First-principles data

crystal  symmetry  case  method  remark  computed bandgap energy [eV]  expt.
Hf5Ga3  #193  -  LDA  -  0.00  -
Zn3CdSe4  #8  -  r2SCAN  -  1.55  Zn3CdSe4 (alloy, F-43m): band gap = 2.46 eV (film, 15 K, photoluminescence)
Ba2LaTaO6  #148  -  PBEsol  doubtful: the cells may differ in a second way, such as a distortion that only some of them made, so their differences needn't come from the stated change  3.66  -
Fe3Pt  #223  uud spin arrangement  PBEsol  -  0.00  -
SrGe3Te4  #6  -  evGW0@r2SCAN  -  0.82  -
SiSe2  #194  -  HISS  -  0.00  SiSe2 (phase not stated): band gap = 2.4 eV
N-Nb2O5  -  biaxially strained by -2% in the (001) plane  EV93  -  2.27  unstrained Nb2O5 (phase not stated): band gap = 3.4 eV (approximate)
AgAlFBr3  #1  -  DD-r2SCANH  -  5.87  -